Simulation summary

According to r2SCAN, CoAl₄ in Cmmm, No. 65 has a bulk modulus of 118 GPa.

At the r2SCAN level, ZnZr₆N₃ in P2₁/m, No. 11 shows a formation energy of -1.24 eV/atom.

At the r2SCAN level, Ti₃Nb₂C₄(312̄) in C2/m, No. 12 shows a r2SCAN-calculated hydrogen adsorption energy ΔE_H of -1.05 eV, a r2SCAN-calculated chlorine adsorption energy ΔE_Cl of -2.57 eV and a r2SCAN-calculated ΔΔE_ads(H − Cl) of 1.51 eV.

At the r²SCAN+rVV10 level, Ag₂MgTe₂ in P3̄m1, No. 164 shows a G of 22 GPa and a tensile modulus of 59 GPa.

At the PBEsol level, Nb₃₆MnSi₂₃ in Pmm2, No. 25 shows a bulk modulus of 206 GPa.

At the HSE06 level, Sr₂AlO₃F in P4/nmm, No. 129 shows a calculated band gap E_g of 5.07 eV.

According to r2SCAN, Zn3V2O8 in Cmce has a self-trapping energy E_ST for electrons of 0.52 eV, an electron polaron level below the CBM of 1.23 eV and a depth of the self-trapped electron level on V of 1.23 eV.

At the r2SCAN level, rock-salt PrN in Fm-3m shows a volume per atom of 17.7 Å3/atom. Experimentally, it has a volume of 16.93 Å³/atom (diffraction).

At the r²SCAN+rVV10 level, SrGe₂P₂ in P4₂mc, No. 105 shows a G of 33 GPa and a tensile modulus of 83 GPa.

According to r²SCAN+rVV10, Cu₂CdSiSe₂S₂ in C2, No. 5 has a G of 28 GPa and a tensile modulus of 75 GPa.

At the r2SCAN level, Ni₂AlGe₃ in C222₁, No. 20 shows a volume per atom of 14.3 Å3/atom.

At the r2SCAN level, Co₂AlO₄ in Imma, No. 74 shows a bulk modulus of 219 GPa.